In experiments on unstrained GaP (F-43m), the hole mass is 0.67 m_e (300 K). LMBJ predicts that wurtzite GaP (space group P63mc) (+3.38% shear strain between [1-100] and [11-20]) has a hole effective mass mh* harmonically averaged over directions of 0.355 m_0.

MVS predicts that Ca2SnTe3 (space group P-3m1) has a hole effective mass mh* harmonically averaged over directions of 0.386 m_0.

TASK predicts that BiO₆Pb₂Sc (space group R-3, No. 148) (remark: doubtful) has a hole effective mass mh* harmonically averaged over directions of 1.703 m_0.

r2SCAN gives AsFSr₂ (space group R-3m, No. 166) (remark: doubtful) a hole effective mass mh* harmonically averaged over directions of 0.711 m_0.

LDA gives Ga5Al3Te3Se5 (space group P3m1) (at 2 GPa) a hole effective mass mh* harmonically averaged over directions of 0.202 m_0.

r2SCAN predicts that MgO₆Sc₂Sn (space group P-6m2, No. 187) has a hole effective mass mh* harmonically averaged over directions of 1.461 m_0.

r2SCAN predicts that thortveitite-type Lu₂O₇Si₂ (at 3 GPa) has a hole effective mass mh* harmonically averaged over directions of 2.671 m_0.

PBEsol predicts that KLu₂NbO₆ (space group P2₁/c, No. 14) has a hole effective mass mh* harmonically averaged over directions of 2.890 m_0, a GH of 55.11 GPa, a modulus of elasticity (Hill average) of 143.0 GPa, a ν_VRH of 0.298 and a vL (polycrystal) of 5.222 km/s.

Measurements on CrLiS2 (P-3m1) find an ordered moment of 2.26 μB (powder, for Cr, neutron diffraction). PBEsol gives CrLiS₂ (space group C2/m, No. 12) a hole effective mass mh* harmonically averaged over directions of 1.541 m_0 and a maximum local spin moment of 2.488 Bohr magnetons.

r2SCAN predicts that ilmenite-type ZnSnO3 (space group R-3) (-1% uniaxial strain along [0001]) has a hole effective mass mh* harmonically averaged over directions of 2.783 m_0, an E_strain of 0.738 meV atom⁻¹ and a σ (uniaxial, tension positive) of -1.886 GPa.

optB88-vdW predicts that C₂H₄N₄ (space group P2₁/c, No. 14) has a hole effective mass mh* harmonically averaged over directions of 4.993 m_0.

LAK predicts that Ruddlesden-Popper O₄SnSr₂ (space group I4/mmm, No. 139) (at 6 GPa) has a hole effective mass mh* harmonically averaged over directions of 1.375 m_0.

rev-vdW-DF2 gives Mo₂Se₃Te₅W₂ (space group Cm, No. 8) (at 4 GPa) a hole effective mass mh* harmonically averaged over directions of 1.261 m_0.

LDA gives SSeTi (space group I2₁2₁2₁, No. 24) (uniaxial [010] strain of +2%) a hole effective mass mh* harmonically averaged over directions of 0.678 m_0, an E_strain of 0.253 meV atom⁻¹ and a σ (uniaxial, tension positive) of 0.406 GPa.

PBEsol gives AgCuMgSe₄Si (space group I-4, No. 82) a hole effective mass mh* harmonically averaged over directions of 0.283 m_0 and a median of the optical transition energies of 4.390 eV.

mBEEF gives Mg₂N₃Ta (space group C2/c, No. 15) (+1.5% axial strain along [010] at fixed cross-section) a hole effective mass mh* harmonically averaged over directions of 0.612 m_0, an E_strain of 1.490 meV atom⁻¹ and a σ (uniaxial, tension positive) of 3.205 GPa.

N12 gives AlLa₂O₆Y (space group I4/m, No. 87) (remark: doubtful) a hole effective mass mh* harmonically averaged over directions of 2.132 m_0.

TM predicts that MgHgGe2P4 (space group I-4) (+2.4% uniaxial strain along [001]) has a hole effective mass mh* harmonically averaged over directions of 0.353 m_0, an E_strain of 1.621 meV atom⁻¹ and a σ (uniaxial, tension positive) of 0.926 GPa.

vdW-DF3-opt1 predicts that AgPbSeF (space group P4/nmm) has a hole effective mass mh* harmonically averaged over directions of 0.525 m_0, a GH of 24.43 GPa, a modulus of elasticity (Hill average) of 65.24 GPa, an elastic stiffness c11 of 105.1 GPa and an elastic stiffness c12 of 55.07 GPa.

PBEsol predicts that Ag₂AsInSe₄ (space group I-4, No. 82) has a hole effective mass mh* harmonically averaged over directions of 0.801 m_0.

PBEsol predicts that Cs₃H₃MoO₃ (space group R3, No. 146) (using the Cs₃MoO₃F₃ cell parameters) (remark: doubtful) has a hole effective mass mh* harmonically averaged over directions of 8.809 m_0.

Experiment gives unstrained ZnS (P63mc) a hole mass of 0.49 m_e (in the basal plane, top). PBEsol gives wurtzite ZnS (space group P63mc) (+3.6% shear strain between [1-100] and [11-20]) a hole effective mass mh* harmonically averaged over directions of 0.443 m_0, an E_strain of 2.585 meV atom⁻¹ and a τ of 1.195 GPa.

PBEsol+D3(BJ) predicts that GaInSe₃TeZn (space group P1, No. 1) (+2.4% axial strain along [100] at fixed cross-section) has a hole effective mass mh* harmonically averaged over directions of 0.293 m_0.

LDA predicts that SiO2 (space group P21) (+1.5% shear strain between [100] and [010]) has a hole effective mass mh* harmonically averaged over directions of 2.241 m_0, an E_strain of 0.214 meV atom⁻¹ and a τ of 0.357 GPa.